BaNCSCl (P21/m), -1.5% uniaxial strain along [010] by PBE+D3(BJ) → calculated minimum direct energy gap 4.171 eV
Cu4Pt (R-3m), biaxial ε∥ = +1.5%, (0001) plane by WC → calculated band gap 0.00 eV
Ni6PtCo (Fm-3m) by PET-OMat-S (machine-learned potential) → formation energy -0.02 eV per atom
Ni8CO (P4/mmm) by DFT-PBEsol → lattice parameter a 3.700 Å, cell length c 7.382 Å, ρ_calc 8.177 g/cm3, mean nearest-neighbor separation 1.979 Å, shortest C–neighbor distance in the first coordination shell 1.782 Å, longest C–neighbour distance in the first coordination sphere 1.850 Å
FeSe, sheet by DFT-PBE (remark: doubtful) → formation energy -0.25 eV per atom
Mg5Se2Te3 (C2/m) by DFT (r2SCAN) → formation energy -1.15 eV per atom
olivine lithium iron phosphate by BLYP (remark: not the ground state) → magnetic moment per atom 0.57 Bohr magnetons per atom [lab value: saturation moment per atom 0.6286 μB (orthorhombic olivine, single crystal, in a saturating field, 5 K, pulsed-field magnetization)]
HfZr (P-6m2), at 1.5 GPa by DFT-PBEsol → mean atomic volume 21.8 A^3/atom
FeTiSr2O6 (P4/mmm) by WC → N(E) within ~0.2 eV of EF 0.168 states/eV per atom, degree of spin polarisation around EF -48.05 %, maximum spin magnetic moment on a single atom 2.713 Bohr magnetons
ZnHgS2 (P6_3mc) by DFT-PBE → hole effective mass (harmonic mean over directions) 0.164 mₑ, VRH shear modulus G 21.77 GPa, Hill Young's modulus EH 58.00 GPa, elastic stiffness c11 82.77 GPa, elastic stiffness c12 43.70 GPa
defect chalcopyrite HgGa2Se4 (I-4), -3% biaxial strain in the (110) plane, other dimensions held by GLLB-SC → electron effective mass m* 0.14 mₑ
1T-HfSe2 (P-3m1), +1.5% shear strain between [11-20] and [0001] by optB88-vdW → total energy per atom referenced to zero strain 0.175 meV per atom, stress in shear 0.147 GPa
Cs4BiNbCl12 (P-3m1) by DFT (r2SCAN) (remark: doubtful: it includes the strain energy of another functional's geometry) → formation energy -1.82 eV per atom
MgGeO2 (P4mm) by DFT (LDA) (remark: doubtful: the cell is unstable against strain in DFT) → elastic stiffness c11 64.32 GPa, elastic stiffness c12 93.23 GPa, elastic stiffness c13 0.81 GPa, elastic stiffness c33 15.02 GPa, elastic stiffness c44 -14.63 GPa
PbNaKN2 (P-4m2), +1.5% uniaxial strain parallel to [110] by DFT-PBE (remark: doubtful) → N(E) within ~0.2 eV of EF 0.165 states/eV per atom
BiFeTe3 (Pm-3m) by r2SCAN+rVV10 → mean atomic volume 27.5 A^3/atom